Crystal & Symmetry & System & Method & Remark & Formation energy per atom [eV/atom] & measured \\
\hline
LaO$_3$Sc & P$\bar{6}$m2, no. 187 & - & r²SCAN & - & -3.44 & - \\
Ni2CuAl & R-3m & - & r²SCAN & - & -0.05 & Ni2CuAl (alloy, Pm-3m): formation enthalpy = -155.6 kJ/mol (high-temperature direct reaction calorimetry) \\
Pd$_2$Se$_3$Sn & P$\bar{3}$m1, no. 164 & - & r2SCAN+SOC & doubtful: it includes the strain energy of another functional's geometry & -0.38 & - \\
InMnGaF6 & P312 & - & HSE06 & - & -2.59 & - \\
PtS$_6$Sn$_2$ & C2/m, no. 12 & nanosheet, 1 monolayer & rev-vdW-DF2 & - & -0.45 & - \\
HgIn$_4$Se$_3$ & Pmn2$_1$, no. 31 & - & r²SCAN & - & -0.41 & - \\
In$_2$O$_5$Sr$_2$ & C2/m, no. 12 & - & r2SCAN+rVV10 & - & -2.38 & - \\
AuBr$_4$Cs$_5$ & I4/mmm, no. 139 & - & SCAN+rVV10 & doubtful: it includes the strain energy of another functional's geometry & -1.78 & - \\
Ge$_4$TaZr$_5$ & P4/m, no. 83 & - & r²SCAN & - & -0.84 & - \\
Ag$_4$Cu$_5$ & P$\bar{1}$, no. 2 & - & r2SCAN+rVV10 & - & 0.11 & - \\
BaCuMg & P$\bar{6}$2m, no. 189 & - & PBEsol & - & -0.01 & - \\
Ca$_3$GaZn$_2$ & P$\bar{3}$m1, no. 164 & - & PBEsol & - & -0.29 & - \\
ordered Na$_{0.75}$Li$_{0.25}$N$_3$ & C2/m, no. 12 & - & PET-MAD-S 1.6 (machine-learned potential) & - & -0.18 & - \\
W4B3 & C2/m & - & WC & doubtful: it includes the strain energy of another functional's geometry & -0.29 & - \\
PtCd3Ag & Cm & - & HSE06 & - & -0.24 & - \\
CuIn$_3$La$_3$Pd$_2$ & P$\bar{6}$2m, no. 189 & - & r2SCAN+SOC & doubtful: it includes the strain energy of another functional's geometry & -0.77 & - \\